Simulation summary

Q: What does r²SCAN give for TiTa2Pt intermetallic [Ama2]?
A: The energy of formation is -0.58 eV per atom.

Experiment gives AuIn2 (Fm-3m) a volume of 22.91 Å³/atom (diffraction).
Q: What does r²SCAN give for AuIn2 intermetallic [I4/mcm]?
A: The volume is 22.2 Å³ per atom.

Task: estimate the MS2 result for HfPtGa intermetallic [P-6m2].
Answer: density of states within about 0.2 eV of the Fermi level 0.533 states/eV per atom and mean Fermi velocity 4.996 10⁵ m/s

Q: What does AM05 give for Mg6IrCu2 intermetallic [P-3m1]?
A: The energy of formation is -0.03 eV per atom.

Q: What does MACE-MPA-0 (machine-learned potential) give for Al2MgSeSTe2 [P1]?
A: The bulk modulus is 34 GPa.

Task: estimate the PBEsol on HSE06 bands + SOC result for the sodium lithium magnesium sulfide NaLiMgS2 [P3m1].
Answer: electron mobility at 300 K (mean over directions) 107.6 cm²/(V s), electron mobility at 300 K (in the basal plane) 113.7 cm²/(V s) and electron mobility at 300 K (along c) 95.32 cm²/(V s)

When GeSe2 (P21/c) is measured, the band gap is 2.5 eV (crystalline).
Q: What does HSE06 give for cristobalite-like germanium diselenide [I-42d]?
A: The calculated smallest direct gap is 2.644 eV.

Task: estimate the r²SCAN+SOC result for ScCo2Al intermetallic [Fm-3m] (in the unit cell of ScCo2Sn).
Answer: density of states within about 0.2 eV of the Fermi level 0.233 states/eV per atom, largest spin moment on one atom 0.091 μB and largest orbital moment on one atom, in size 0.001 μB

Q: What does revTPSS give for RuB2-type osmium diboride (under 6 GPa)?
A: The density of states within about 0.2 eV of the Fermi level is 0.200 states/eV per atom.

Task: estimate the PET-OMat-S (machine-learned potential) result for Ta5W intermetallic [Cmmm].
Answer: volume 17.9 Å³ per atom

Q: What does r²SCAN0 give for Ga5P4Sb [I-4m2]?
A: The volume is 21.5 Å³ per atom.

Task: estimate the r²SCAN+rVV10 result for the tin titanium oxide SnTiO3 [P2_1/m] (biaxially strained by +2.4% in the (010) plane).
Answer: longest distance from Sn to its first shell of neighbours 2.233 Å and strain normal to the (010) plane -1.080 %

Q: What does GGA-PBEsol give for the rubidium lithium phosphide RbLi2P [R-3m]?
A: The mean electron mass is 0.21 electron masses.

Task: estimate the r²SCAN result for In4PSb3 [R3m] (biaxially strained by -3% in the (0001) plane) (remark: without LO-TO splitting).
Answer: top optical phonon 304 cm⁻¹

Q: What does GGA-PBEsol give for Ba2SrCaO4 [P2/m]?
A: The static permittivity is 52.4.

Task: estimate the HSE06 result for Ni2Ge3O8 [C2/m].
Answer: energy of formation -1.60 eV per atom

Q: What does r²SCAN give for Y6C2NO3 [C2/m]?
A: The density of states within about 0.4 eV of the Fermi level is 0.136 states/eV per atom, the highest zone-centre vibration of the computed cell is 561.9 cm⁻¹ and the energy of mixing from Y2NO and Y2CO in the R-3m structure is -34.44 meV/atom.

Task: estimate the GGA-PBEsol result for TaNbCo4Al6 intermetallic [I4/mmm] (biaxially strained by -0.5% in the (100) plane).
Answer: lowest optical phonon at the zone centre (negative if imaginary) 121.1 cm⁻¹

Task: estimate the SevenNet-0 (machine-learned potential) result for Nb3C [Immm].
Answer: volume 15.7 Å³ per atom

Task: estimate the r²SCAN result for NiCuAg3 intermetallic [Cm].
Answer: volume 14.7 Å³ per atom

Q: What does HSE06+SOC give for the zirconium vanadium iodide ZrVI6 [P-31m] (under 8 GPa) (remark: not the ground state)?
A: The largest spin moment on one atom is 2.010 μB and the largest orbital moment on one atom, in size is 0.053 μB.

Task: estimate the SevenNet-l3i5 (machine-learned potential) result for GdGeO [C2/m] (in the unit cell of GdSiO).
Answer: highest zone-centre vibration of the computed cell 462.3 cm⁻¹

Task: estimate the GGA-PBEsol result for hafnium(IV) nitride [Pnma].
Answer: energy of formation -1.74 eV per atom

Q: What does evGW0@r²SCAN give for HgCd3S3Te [R3m]?
A: The calculated band gap is 1.06 eV.